DFT results

Q: What does optPBE-vdW give for an orthorhombic CaNiGa2(001) slab (space group Cmcm, No. 63) (6.9 Å thin film) (remark: doubtful: it includes the strain energy of another functional's geometry)?
A: The surface energy is 1.13 J/m².

Q: What does r2SCAN+D3(BJ) give for a two-dimensional structure of orthorhombic LaI3 (space group Cmcm, No. 63) (layer count 3)?
A: The theoretical smallest direct gap is 2.305 eV.

Q: What does r2SCAN meta-GGA give for L12 CrPt3 (space group Pm-3m)?
A: The net magnetic moment is 0.73 μB per atom.
In the lab, it shows a saturation moment per atom of 0.63 μB (spontaneous magnetization).

Task: estimate the r2SCAN meta-GGA result for a tetragonal MgLu2Ge2(100) slab (space group P4/mbm, No. 127) (7.1 Å thin film).
Answer: surface energy 1.51 J/m²

Task: estimate the DFT (PBEsol) result for Ca4CdAg3 (space group Im-3m).
Answer: bulk modulus 40 GPa

Q: What does PET-MAD-S 1.6 (machine-learned potential) give for a tetragonal Mg3La4Ge(110) slab (space group P4/mmm, No. 123) (11.1 Å thin film)?
A: The surface energy is 0.85 J/m².

Q: What does HSE06 hybrid DFT give for a trigonal BaSbAs(11-20) slab (space group P3m1, No. 156) (9.6 Å thin film) (remark: doubtful: it includes the strain energy of another functional's geometry)?
A: The surface energy is 0.30 J/m².

Task: estimate the HISS result for a rhombohedral VMo6(0001) slab (space group R-3m, No. 166) (12.6 Å thin film).
Answer: work function 3.91 eV

Task: estimate the r2SCAN+D4+SOC result for a hexagonal K2AgAuTe2(11-20) slab (space group P-6m2, No. 187) (7.0 Å thin film) (remark: doubtful: it includes the strain energy of another functional's geometry).
Answer: surface energy 0.39 J/m²

Q: What does HSE06 hybrid DFT give for monoclinic Sn3Ge3Si (space group Cm, No. 8)?
A: The theoretical gap between filled and empty levels is 0.055 eV.

Q: What does HSE06 hybrid DFT give for monoclinic Fe3Si4 (space group C2/m, No. 12)?
A: The net magnetic moment is 0.89 μB per atom.

Task: estimate the DFT (PBEsol) result for the (110) surface of Ta8Cr (space group I4/mmm) (20.6 Å film).
Answer: density of states within about 0.2 eV of the Fermi level 1.260 states/eV per atom

Task: estimate the r2SCAN meta-GGA result for tetragonal ordered HgSe0.5Te0.5 (space group I-42m, No. 121).
Answer: lattice constant a 6.396 Å, lattice constant c 25.42 Å, density 7.764 g/cm³, mean distance to the nearest neighbour 2.720 Å and mean distance from Hg to its 4 nearest neighbours 2.768 Å

Q: What does TM give for tetragonal La2HfRuAs2O2 (space group P-4m2, No. 115)?
A: The volume is 18.8 Å³ per atom.

Q: What does DFT (PBEsol) give for a substitutional cadmium impurity (Cd_Zn) (site 1 of 2) in rhombohedral Zn (space group R-3m, No. 166) (3.7% Cd-doped) (remark: doubtful: the result may owe much to the strain of another method's geometry)?
A: The density of states within about 0.4 eV of the Fermi level is 0.207 states/eV per atom.

Q: What does HSE06 hybrid DFT give for scandium substituting for zinc (Sc_Zn) in cubic ZnTe (space group F-43m, No. 216) (substitution level 1/16)?
A: The theoretical widest gap near the Fermi level is 1.980 eV, the theoretical gap between filled and empty levels is 0.128 eV and the largest spin moment on one atom is 0.649 μB.
Measurements on undoped ZnTe (cubic, F-43m) find a band gap of 2.26 eV (300 K).

Task: estimate the optB88-vdW result for lanthanum substituting for yttrium (La_Y) (13-fold site) in tetragonal MgY2 (space group P4/mmm, No. 123) (substitution level 1/16).
Answer: density of states within about 0.4 eV of the Fermi level 1.285 states/eV per atom

Task: estimate the MACE-MPA-0 (machine-learned potential) result for a neutral P vacancy (site 3 of 3) in GaAlNP (space group Cm) (36-atom cell, from the pure elements).
Answer: formation energy 2.27 eV

Task: estimate the r2SCAN meta-GGA result for arsenic substituting for germanium (As_Ge) in ilmenite-type ZnGeO3 (space group R-3, No. 148) (substitution level 1/8).
Answer: substitution energy 3.36 eV

Q: What does DFT-LDA give for a neutral interstitial lithium atom (Li_i) in trigonal ordered Sn6Ge0.5Si0.5O8 (space group P3m1, No. 156) (pure-element reservoirs, 30-atom supercell) (remark: doubtful: it includes the strain energy of another functional's geometry)?
A: The formation energy is -0.79 eV.

Task: estimate the DFT (PBEsol) result for the (10-10) surface of Ti6Pb2O (space group P-3m1) (10.3 Å film).
Answer: density of states within about 0.2 eV of the Fermi level 1.140 states/eV per atom

Q: What does r2SCAN meta-GGA give for tetragonal ordered Ta2W0.5Mo0.5 (space group P4/mmm, No. 123)?
A: The lattice constant a is 3.236 Å, the lattice constant c is 9.841 Å, the density is 16.17 g/cm³, the mean distance to the nearest neighbour is 2.776 Å and the shortest distance between two atoms is 2.771 Å.

Task: estimate the HSE06 hybrid DFT result for tantalum substituting for molybdenum (Ta_Mo) (site 2 of 3) in trigonal Mo3S5Se (space group P3m1, No. 156) (substitution level 1/12) (remark: doubtful: it includes the strain energy of another functional's geometry).
Answer: substitution energy -0.53 eV

Task: estimate the DFT (PBEsol) result for Sr4Ca2SSe3Te2 (space group C2/m) (remark: doubtful).
Answer: mean electron effective mass 0.35 electron masses